Calculated properties

tetragonal SnHgAgCuS4 (I-4), +0.75% biaxial strain parallel to (001) by DFT-r2SCAN → a 5.780 angstrom, unit-cell edge length c 11.02 angstrom, volumetric mass density 5.582 g/cm³, nearest-neighbor distance averaged over all atoms 2.381 angstrom, shortest center-to-vertex distance in the Sn coordination polyhedron 2.441 angstrom, maximum distance from Sn to its first-shell neighbors 2.441 angstrom
tetragonal ScAsTe (P4/nmm) by DFT-r2SCAN → calculated band-gap energy 0.00 eV
rhombohedral ordered Zn0.5Mg0.5Se0.25Te0.75 (R3m), -2% uniaxial deformation along [11-20] by DFT-PBEsol → strain-induced change in total energy 1.916 meV atom⁻¹, uniaxial stress σ (positive in tension) -1.075 GPa
orthorhombic ordered KAuSe1.5S0.5 (Amm2), using the Rb2Au2Se3S cell parameters by DFT-PBEsol → calculated smallest direct gap 1.190 eV
NiPd5Ag2 (P2/m), on the lattice of Pd5PtAg2 by DFT-PBEsol (remark: without LO-TO splitting) → highest optical phonon frequency at Γ 224 cm⁻¹
CuBC4N4 (P-43m), -1.5% uniaxial strain along [001] by HSEsol → calculated band-gap energy 4.85 eV
ZnCdAl2I8 (P1) by r2SCAN+D3(BJ) (remark: doubtful) → reciprocal of the direction-averaged inverse hole effective mass 1.749 m_0
cubic Cd6Si2N (Fm-3m) by r2SCAN-L → cell volume per atom 19.6 Å^3/atom
C (Fd-3m), +3% biaxial strain in the (110) plane by LCBOP (force field) → cell volume per atom 6.0 Å^3/atom [experiment: unstrained C (Fd-3m): volume 5.67 Å³/atom (293 K, diffraction)]
orthorhombic ordered Ga0.8Al0.2Sb (Imm2) by DFT-r2SCAN → reciprocal of the direction-averaged inverse hole effective mass 0.090 m_0
tetragonal AlZnBTe4 (I-4) by DFT (LDA) → compression modulus 45 GPa
LaOsSi3 (I4mm), -2% biaxial strain in the (001) plane by DFT-HSE06 → DOS near EF (about ±0.2 eV) 0.303 states/eV per atom, strain-induced change in total energy 11.05 meV atom⁻¹, average in-plane stress (σxx + σyy)/2 (tensile > 0) -5.022 GPa
MgPb4Te2S2Se (C2/m) by PET-OMAD-S (machine-learned potential) → arithmetic mean of the Voigt and Reuss shear moduli 23.47 GPa, Hill Young's modulus EH 60.48 GPa, maximum phonon frequency at Γ (simulation cell) 221.9 cm⁻¹, VRH Poisson's ratio 0.289, polycrystalline longitudinal sound velocity 3.235 km s⁻¹, vt (polycrystal) 1.764 km s⁻¹
hexagonal Au3Ni2Ti3 (P-62m) by PBEsol+DMFT → max. long-lived d moment (PM state) 0.213 Bohr magnetons, largest instantaneous d-shell moment m_inst 1.648 Bohr magnetons, quasiparticle mass renormalization 1.226
W2IrNi (Pmmm) by DFT (LDA) → DOS near EF (about ±0.4 eV) 0.689 states/eV per atom
cubic ordered PtGe0.5Si0.5 (Fm-3m) by MS2 → cell volume per atom 14.7 Å^3/atom
ZrGeO4 (I41/a), +1.5% biaxial strain in the (001) plane by PET-MAD-S 1.6 (machine-learned potential) → cell volume per atom 10.6 Å^3/atom [experiment: unstrained ZrGeO4 (I41/a): volume 10.41 Å³/atom (diffraction)]
rhombohedral YK3I6 (R-3) by DFT-PBEsol → compression modulus 11 GPa
cubic NbScPb2O6 (Fm-3m), using the Pb2AlNbO6 cell parameters by DFT-r2SCAN → calculated band-gap energy 3.07 eV [experiment: unstrained NbScPb2O6 (alloy, Pm-3m): band gap 3.2 eV (optical absorption edge)]
trigonal Cu2TeF6 (P-31m) by SevenNet-l3i5+D3(BJ) (machine-learned potential) (remark: without LO-TO splitting) → highest optical phonon frequency at Γ 336 cm⁻¹
orthorhombic ZrF4 (Fdd2) by DFT-HSE06 → calculated smallest direct gap 8.405 eV
cubic VLiF6 (Fm-3m) by DFT-r2SCAN → static k value 7.0
hexagonal AuSrSb (P-6m2) by MS-PBEl → ΔEf -0.94 eV atom⁻¹
rhombohedral GaAuNiSr (R3m) by DFT-PBEsol → min. optical phonon freq. at Γ (imag. as negative) 76.22 cm⁻¹